According to DFT-r2SCAN, the (010) orthorhombic SrCa$_2$SnTe$_4$ surface (Pmm2, #25) has an E$_{surf}$ of 0.27 J m-2. According to r2SCAN+rVV10, triclinic Li$_3$SrAlO$_4$ (P$\bar{1}$, #2) has a mean atomic volume of 10.7 Å3/atom. At the DFT-HSE06 level, CdZn3O4 (P3m1) shows a theoretical E$_g$^dir of 1.75 eV, a theoretical E$_{gap}$ with SO coupling of 1.74 eV, a crystallographic density D$_x$ of 5.97 g/cm³ and a ΔE vs. competing phases of 42 meV/atom. In the lab, CdZn3O4 (alloy, P63mc) shows a band gap of 2.46 eV (film, near-band-edge luminescence). According to DFT-r2SCAN, triclinic GdGa$_{18}$B$_5$N$_{24}$ (P1, #1) has a bulk modulus B$_0$ of 187 GPa. According to DFT-r2SCAN, trigonal La$_4$Cu$_3$Si$_3$HI (P3m1, #156) has a crystallographic density D$_x$ of 5.98 g/cm³, a ΔE vs. competing phases of 25 meV/atom, an atomization energy per atom of 4.54 eV per atom and a density of states at the Fermi level of 0.52 per eV per atom. According to r2SCAN+rVV10, the (11$\bar{1}$) monoclinic Ba$_2$SrTeO$_6$ surface (C2/m, #12) (remark: from the mean of two faces 0.7 eV apart; about 1.3 eV less on a face of like energy) has an ionisation potential from a semi-local functional of 4.92 eV and a χ (semilocal DFT) of 0.56 eV. According to DFT-r2SCAN, triclinic NaCoTiO$_4$ (P$\bar{1}$, #2) has a crystallographic density D$_x$ of 4.04 g/cm³, a ΔE vs. competing phases of 30 meV/atom and an atomization energy per atom of 5.45 eV per atom. According to DFT-r2SCAN, the (11$\bar{2}$0) rhombohedral Ca$_4$HfO$_6$ surface (R$\bar{3}$c, #167) has an E$_{vac}$ − E$_{VBM}$ of 4.65 eV. At the r2SCAN+rVV10 level, Bi4Cu8O4S7 (I-4m2) shows a mean atomic volume of 15.8 Å3/atom. At the r2SCAN+rVV10 level, the (103) tetragonal Li$_4$CuGa$_2$AsS$_8$ surface (P$\bar{4}$2m, #111) (remark: may be polar) shows an E$_{surf}$ of 0.66 J m-2. According to DFT-HSE06, monoclinic Tl$_4$ScIn$_3$S$_8$ (Cc, #9) has a theoretical band gap E$_g$ of 2.57 eV. At the DFT-r2SCAN level, the (0001) trigonal Al$_8$Sn$_5$N$_8$ surface (P3m1, #156) (remark: on the first side of (0001), next to Sn) shows a dissociative adsorption barrier of gas-phase H$_2$ (r2SCAN) of 1.31 eV, a H$_2$ dissociation TS energy (r2SCAN) of 1.31 eV and a H$_2$ dissociated-state energy with the fragments next to each other (r2SCAN meta-GGA) of 0.87 eV. According to r2SCAN+rVV10, monoclinic NaBeSi$_3$P$_5$ (C2/c, #15) has a crystallographic density D$_x$ of 2.36 g/cm³, a ΔE vs. competing phases of 5 meV/atom and an atomization energy per atom of 4.11 eV per atom. At the DFT-r2SCAN level, cubic Ca$_6$Pd$_{16}$Al$_7$ (Fm$\bar{3}$m, #225) shows a theoretical band gap E$_g$ of 0.00 eV. At the the study of adsorption in HSE06+D4 (starting from r2SCAN's structures) level, the (001) tetragonal CuAg$_5$ surface (P4/mmm, #123) (remark: on one of two sides that nearly tie) shows an energy of adsorption of hydrogen from D4-corrected HSE06 of 0.06 eV, an E$_{ads}$ of CO (HSE06+D4) of -0.27 eV and a hydrogen adsorption energy minus CO adsorption energy from HSE06 with the D4 dispersion correction of 0.34 eV. At the DFT-r2SCAN level, InAl3N4 (Cm) shows a mean atomic volume of 11.6 Å3/atom.